DFT results

| Compound | Symmetry | Case | Theory | Volume [A^3/atom] | observed |
|---|---|---|---|---|---|
| B4ScY | Pmma | SL with (m, n) = (2, 2) | DFT (PBEsol) | 10.9 | - |
| Si5C3Ge2 | I-4m2 | - | DFT (PBEsol) | 13.8 | - |
| AlBeInS2Se2 | C2 | - | HSE06 hybrid DFT | 22.5 | - |
| ScRuGa | P-62m | - | HISS | 16.0 | - |
| Cl5CoFSn | P1 | - | PET-OMat-S (machine-learned potential) | 22.6 | - |
| AsBeK2PRb2 | R3m | -2% uniaxial deformation along [11-20] | r2SCAN meta-GGA | 35.1 | - |
| Al6Co3NiTi2 | I4mm | at 1.5 GPa | PET-OMAD-S (machine-learned potential) | 12.7 | - |
| ZrS3 | P21/m | - | rVV10 | 21.4 | - |
| Sc2InGaN4 | Amm2 | - | PET-MAD-S 1.6 (machine-learned potential) | 14.0 | - |
| Li3PSe3Te | Cm | +1.5% (100) biaxial strain | BLYP | 26.9 | - |
| AuBiSn | P3m1 | - | HSE06 hybrid DFT | 26.8 | - |
| MgTe | Fm-3m | - | PET-OMat-S (machine-learned potential) | 26.6 | MgTe (P63mc): volume = 32.42 Å³/atom (diffraction) |